First-principles data

crystal, symmetry, theory, cell volume per atom [Å³ per atom], measured
InGa2BAs4, Cm, MACE-MPA-0 (machine-learned potential), 22.7, -
MnCr3Co4Ge4, C2/m, PET-OMat-S (machine-learned potential), 12.2, -
Ag3In2Sn2, C2/m, PET-MAD-S 1.6 (machine-learned potential), 23.1, -
β-cobalt(II) pyrophosphate, -, GGA-PBEsol, 10.6, "volume = 11.36 Å³/atom (298 K, diffraction)"
Sc2Co2GeSi, P4mm, r²SCAN, 15.4, -
InGaS2, C2/m, rev-vdW-DF2, 24.2, -
IrRh2CoAl4, R-3m, GGA-PBEsol, 12.8, -
Ca2FeReO6, P21/c, PET-OMat-S (machine-learned potential), 12.1, -